## CaC2-type LuC2
optB88-vdW results
formation energy from the elements: -0.29 eV/atom
experiment: formation enthalpy = -117 kJ/mol (298 K)

## LaNi12B6 [Cmc21]
vdW-DF-cx results
formation energy from the elements: -0.43 eV/atom

## AuCdCsS2 [No. 67]
DFT (PBEsol) results
formation energy from the elements: -0.73 eV/atom

## Na2MoO4 [Fd-3m]
HSEsol results
formation energy from the elements: -2.09 eV/atom
experiment: formation enthalpy = -1465 kJ/mol (298 K)

## rock-salt LaSe [No. 225]
DFT (PBEsol) results
formation energy from the elements: -2.02 eV/atom
experiment: formation enthalpy = -398.5 kJ/mol (298 K)

## CdP4 [No. 14]
RPBE results
formation energy from the elements: -0.08 eV/atom

## Na2Ti6O13 [C2/m]
vdW-DF-cx results
formation energy from the elements: -3.02 eV/atom
experiment: formation enthalpy = -6320 kJ/mol (powder, 298.15 K, hydrofluoric acid solution calorimetry)

## C16 NiZr2
revPBE+D3 results
formation energy from the elements: -0.35 eV/atom
experiment: formation enthalpy = -93.61 kJ/mol (298 K, direct synthesis calorimetry)

## TiAl3-type Pd3Ta
OFR2 results
formation energy from the elements: -0.50 eV/atom
experiment: formation enthalpy = -144.4 kJ/mol, or -0.3742 eV/atom (direct synthesis calorimetry at 1473 K)

## α-WCl6
LAK results
formation energy from the elements: -1.15 eV/atom
experiment: formation enthalpy = -593.7 kJ/mol (298.15 K)

## hexagonal MnYO3 [No. 185]
DFT (PBE) results
formation energy from the elements: -2.66 eV/atom

## A15 IrNb3
DFT (r2SCAN) results
formation energy from the elements: -0.49 eV/atom